{"compound": "Zn₇Sn₃", "space_group": "C2/m", "method": "PET-OMat-S (machine-learned potential)", "average volume per atom [Å³/atom]": 20.0}
{"compound": "CsHO", "space_group": "Cmc2₁", "system": "-3% equibiaxial strain in (001)", "method": "PBEsol", "average volume per atom [Å³/atom]": 17.0}
{"compound": "LiO2Cl", "space_group": "Cmcm", "system": "at 2 GPa", "method": "BEEF-vdW", "average volume per atom [Å³/atom]": 14.1, "expt.": "LiO2Cl (P42/ncm) at ambient pressure: volume 14.35 Å³/atom (293 K, diffraction)"}
{"compound": "CdSnO3", "space_group": "Cmcm", "method": "r²SCAN", "average volume per atom [Å³/atom]": 12.0}
{"compound": "Zr4Nb3", "space_group": "I4/mmm", "method": "r²SCAN", "average volume per atom [Å³/atom]": 20.7}
{"compound": "ordered Fr₂KI₂.₅Br₀.₅", "space_group": "C2/m", "method": "r2SCAN+D3(BJ)", "average volume per atom [Å³/atom]": 52.8}
{"compound": "chalcopyrite ZnSnP2", "space_group": "I-42d", "system": "+1.5% uniaxial strain along [110]", "method": "r²SCAN", "average volume per atom [Å³/atom]": 22.8}
{"compound": "MgLaPd₂", "space_group": "R3̄m", "method": "MS-B86bl", "average volume per atom [Å³/atom]": 21.8}
{"compound": "HfTi2GeO8", "space_group": "C2/m", "method": "OFR2", "average volume per atom [Å³/atom]": 10.6}
{"compound": "FeGaSi", "space_group": "F4̄3m", "method": "r²SCAN", "remark": "doubtful: a missing or small moment may come from starting with too little spin, or none", "average volume per atom [Å³/atom]": 13.8}
{"compound": "thortveitite (scandium pyrosilicate)", "space_group": "C2/m", "system": "6 GPa", "method": "PBEsol", "average volume per atom [Å³/atom]": 11.1, "expt.": "Sc2Si2O7 (C2/m) at ambient pressure: volume 11.47 Å³/atom (diffraction)"}
{"compound": "IrGa₂", "space_group": "Immm", "method": "MACE-MPA-0 (machine-learned potential)", "average volume per atom [Å³/atom]": 17.4, "expt.": "IrGa2 (Cmcm): volume 15.32 Å³/atom (diffraction)"}
{"compound": "FeMn₂Pt", "space_group": "P4/mmm", "method": "PBEsol", "remark": "doubtful", "average volume per atom [Å³/atom]": 11.8}
{"compound": "tetragonal LaVO4", "space_group": "I41/amd", "method": "PBEsol", "average volume per atom [Å³/atom]": 14.9, "expt.": "LaVO4 (P21/c): volume 13.90 Å³/atom (293 K, diffraction)"}
{"compound": "LaAuSeTe", "space_group": "R-3m", "method": "SevenNet-l3i5 (machine-learned potential)", "average volume per atom [Å³/atom]": 32.3}
{"compound": "ordered ZnS₀.₈Te₀.₂", "space_group": "I4̄m2", "method": "r2SCAN+D3(BJ)", "average volume per atom [Å³/atom]": 20.9}